First-principles data

Li<sub>2</sub>CoSnS<sub>4</sub> [No. 121] by HSE06 => net spin moment 0.38 μ_B/atom
Be<sub>2</sub>HgZnTe<sub>4</sub> [No. 25] by N12 (remark: without LO-TO splitting) => highest-frequency Γ mode without LO–TO splitting 447 cm^-1
K<sub>2</sub>NaLiSSe [No. 25], +1% biaxial strain parallel to (100) by r2SCAN+D3(BJ) => ε(0) 9.5
V<sub>2</sub>WB<sub>6</sub> [No. 166] by HISS (remark: without LO-TO splitting) => highest-frequency Γ mode without LO–TO splitting 953 cm^-1
H<sub>4</sub>GeNCl<sub>3</sub> [No. 146], at 2 GPa by HSE06+D3 => average volume per atom 15.5 Å^3/atom
strontium orthogermanate [No. 139] by r2SCAN => ε(0) 15.6
Ti<sub>4</sub>IrRh [No. 123] by HISS => average DOS within approximately ±0.2 eV of the Fermi level 0.305 states/eV per atom
CuGa<sub>5</sub>Te<sub>8</sub> [No. 111] by PBEsol (remark: without LO-TO splitting) => highest-frequency Γ mode without LO–TO splitting 232 cm^-1
CsLiZnSe<sub>2</sub> [No. 119] by PBEsol => bulk modulus K 29 GPa
ZrZnSi [No. 187] by PET-OMAD-S (machine-learned potential) => average volume per atom 16.2 Å^3/atom
YLu<sub>3</sub>O<sub>8</sub> [No. 8] by r2SCAN+D3(BJ)-ATM (remark: doubtful: it includes the strain energy of another functional's geometry) => ΔH<sub>mix</sub> relative to YO<sub>2</sub> (C2/m) and LuO<sub>2</sub> (C2/m) 2.795 meV per atom
W<sub>3</sub>Ta [No. 123] by r2SCAN => average volume per atom 16.4 Å^3/atom
SrGe<sub>4</sub>Se<sub>5</sub> [No. 71] by r2SCAN => directionally averaged hole effective mass (harmonic mean) 0.122 m0
LiInO2 [R-3m] by PBEsol+D3 (remark: doubtful) => directionally averaged hole effective mass (harmonic mean) 1.095 m0
Ba<sub>2</sub>HFCl<sub>2</sub> [No. 115], cell parameters taken from Sr<sub>2</sub>HFCl<sub>2</sub> by HSE12 => calculated E<sub>g</sub> 5.05 eV
Ca<sub>3</sub>HgZn<sub>2</sub>Te<sub>6</sub> [No. 156] by PBEsol => directionally averaged hole effective mass (harmonic mean) 0.209 m0
ordered GaAs<sub>0.4</sub>Sb<sub>0.6</sub> [No. 160] by r2SCAN => unit cell dimension a 4.211 Å, c lattice constant 51.58 Å, calculated density 5.431 g/cc, average nearest-neighbor distance 2.534 Å
Cd3HgZn3Se7 [R3m] by r2SCAN => softest optical mode frequency at q = 0 (negative if unstable) 16.54 cm^-1, isotropic average of the lattice thermal conductivity tensor at 300 K 1.652 W m-1 K-1, phonon thermal conductivity κ<sub>ph</sub> in the plane normal to c at 300 K 2.030 W m-1 K-1, orientation-averaged phonon thermal conductivity at 300 K for isotopically pure material 1.683 W m-1 K-1
NaHF [C2/m] by PBEsol => ε(0) 3.9
ordered Sn<sub>0.5</sub>Ge<sub>0.5</sub>O [No. 99], -3% biaxial strain parallel to (001) by HSE12 => calculated E<sub>g</sub> 1.22 eV
BaSrCdCl<sub>6</sub> [No. 44] by GAM => effective mass of electrons 0.68 m0
wurtzite zinc monoselenide by PBEsol+D3(BJ) (remark: without LO-TO splitting) => highest-frequency Γ mode without LO–TO splitting 226 cm^-1 [measured: ZnSe (zinc blende, F-43m): highest zone-centre phonon 205 cm⁻¹ (powder, 300 K, Raman scattering)]
CsLiPtF<sub>6</sub> [No. 149] by r2SCAN (remark: doubtful) => directionally averaged hole effective mass (harmonic mean) 6.457 m0
SiSO [No. 24] by HSE12s => calculated E<sub>g</sub> 4.79 eV